[DFT (PBEsol)] SrPbC4N4S4 (C2), on the lattice of BaPbC4N4S4 (remark: without LO-TO splitting): highest Γ-point phonon frequency = 2030 cm⁻¹
[HSE06 hybrid DFT] cubic sodium tantalum fluoride (NaTaF₆) (Fm-3m) (remark: without LO-TO splitting): highest Γ-point phonon frequency = 714 cm⁻¹
[rev-vdW-DF2] tetragonal V-Pd-Au compound VPd₂Au (P4/mmm) (remark: without LO-TO splitting): highest Γ-point phonon frequency = 273 cm⁻¹
[r2SCAN+D3(BJ)] trigonal titanium tin tantalum selenide (TiSnTaSe₆) (P3m1), +2% biaxial strain parallel to (10-10) (remark: without LO-TO splitting): highest Γ-point phonon frequency = 294 cm⁻¹
[r2SCAN+D3(BJ)] Zr3PtSe8 (P-3m1) (remark: without LO-TO splitting): highest Γ-point phonon frequency = 269 cm⁻¹
[PET-OMat-S (machine-learned potential)] rhombohedral Al6 B1 P7 (R3m) (remark: without LO-TO splitting): highest Γ-point phonon frequency = 703 cm⁻¹
[PBEsol+D3(BJ)-ATM] hexagonal Al1 As1 H1 Na1 (P6₃mc), 3 GPa (remark: without LO-TO splitting): highest Γ-point phonon frequency = 1686 cm⁻¹
[r2SCAN+D3(BJ)] NbOClBr2 (C2), -2.4% uniaxial strain along [100] (remark: without LO-TO splitting): highest Γ-point phonon frequency = 656 cm⁻¹
[PBE0-1/3] CdZn4STe4 (I-4) (remark: without LO-TO splitting): highest Γ-point phonon frequency = 280 cm⁻¹
[HISS] Sc4Sb3Se (Cmmm) (remark: without LO-TO splitting): highest Γ-point phonon frequency = 264 cm⁻¹
[HSE06 hybrid DFT] trigonal zirconium vanadium carbide (Zr₂VC₃) (P-3m1) (remark: without LO-TO splitting): highest Γ-point phonon frequency = 674 cm⁻¹
[DFT (PBEsol)] rhombohedral Ac1 Cs1 Se1 Te1 (R3m), uniaxial strain ∥ [0001]: -2.4% (remark: without LO-TO splitting): highest Γ-point phonon frequency = 127 cm⁻¹
[r2SCAN meta-GGA] monoclinic Bi1 La1 O2 Se1 (P2₁/m), uniaxial strain ∥ [001]: +3% (remark: without LO-TO splitting): highest Γ-point phonon frequency = 422 cm⁻¹
[Stillinger-Weber (force field)] trigonal Cd4 S1 Te5 Zn2 (P3m1) (remark: without LO-TO splitting): highest Γ-point phonon frequency = 354 cm⁻¹
[HSE06 hybrid DFT] monoclinic ordered Zr₂In₀.₅Ga₀.₅ (C2/m) (remark: without LO-TO splitting): highest Γ-point phonon frequency = 221 cm⁻¹
[HSE06 hybrid DFT] tetragonal Rh-Cu-Ga compound RhCu₂Ga (P4/mmm) (remark: without LO-TO splitting): highest Γ-point phonon frequency = 238 cm⁻¹
[r2SCAN meta-GGA] orthorhombic Au-Li-Ag compound Au₆LiAg (Cmmm), uniaxial strain ∥ [010]: +1.5% (remark: without LO-TO splitting): highest Γ-point phonon frequency = 269 cm⁻¹
[HSE06+D3(BJ)] ZrOHI (R-3m) (remark: without LO-TO splitting): highest Γ-point phonon frequency = 1325 cm⁻¹
[PET-OMat-S (machine-learned potential)] rhombohedral As1 Ga1 In4 Sb4 (R3m), 3 GPa (remark: without LO-TO splitting): highest Γ-point phonon frequency = 213 cm⁻¹
[MACE-MPA-0 (machine-learned potential)] rhombohedral As1 Na1 Te2 Zr2 (R-3m) (remark: without LO-TO splitting): highest Γ-point phonon frequency = 233 cm⁻¹
[r2SCAN meta-GGA] rhombohedral scandium indium gallium nitride (ScIn₃GaN₅) (R3m), (0001) biaxial strain, ε∥ = -2.25%, ε⊥ = 0 (remark: without LO-TO splitting): highest Γ-point phonon frequency = 725 cm⁻¹
[r2SCAN meta-GGA] rhombohedral Ba1 O3 P1 (R3m) (remark: without LO-TO splitting): highest Γ-point phonon frequency = 1267 cm⁻¹
[BEEF-vdW] 1T-VSe₂ (P-3m1) (remark: doubtful: it relaxed to a cell whose proportions differ from the given one's by over 8%; without LO-TO splitting): highest Γ-point phonon frequency = 320 cm⁻¹
[DFT (PBEsol)] rhombohedral La-Ni-Sn compound LaNi₂Sn (R-3m) (remark: without LO-TO splitting): highest Γ-point phonon frequency = 230 cm⁻¹
[r2SCAN meta-GGA] tetragonal barium tungsten sulfide (BaWS₄) (I4₁/a) (remark: without LO-TO splitting): highest Γ-point phonon frequency = 487 cm⁻¹
[HSE06 hybrid DFT] orthorhombic Y-Au compound YAu (Cmcm) (remark: without LO-TO splitting): highest Γ-point phonon frequency = 153 cm⁻¹
[DFT (PBEsol)] trigonal cesium calcium lanthanum chloride (CsCaLaCl₆) (P312) (remark: without LO-TO splitting): highest Γ-point phonon frequency = 247 cm⁻¹
[GAM] hexagonal Ti-Au-Al compound TiAuAl (P-6m2) (remark: without LO-TO splitting): highest Γ-point phonon frequency = 342 cm⁻¹
[DFT (PBEsol)] Cs2Al2Sb2S (C2/m) (remark: without LO-TO splitting): highest Γ-point phonon frequency = 384 cm⁻¹
[DFT (PBEsol)] tetragonal aluminum nitride (AlN) (P4₂/mnm), 12 GPa (remark: without LO-TO splitting): highest Γ-point phonon frequency = 852 cm⁻¹; vs experiment: AlN (F-43m): highest zone-centre phonon 646 cm⁻¹ (film, infrared spectroscopic ellipsometry)
[r2SCAN meta-GGA] cubic Ir-Pd-Cu-Ga compound IrPdCuGa (F-43m) (remark: without LO-TO splitting): highest Γ-point phonon frequency = 212 cm⁻¹
[r2SCAN meta-GGA] TlNaTeBr4Cl2 (C2) (remark: without LO-TO splitting): highest Γ-point phonon frequency = 241 cm⁻¹